Simulation summary

Calculations on BaGaSnH in P3m1 with hybrid DFT (HSE06) yield a calculated least direct gap of 0.82 eV.
In the lab, LaOBr (P4/nmm) shows a volume of 21.31 Å³/atom (diffraction). With DFT (r2SCAN), we obtain for LaOBr in P4/nmm a volume of 22 Å³/atom.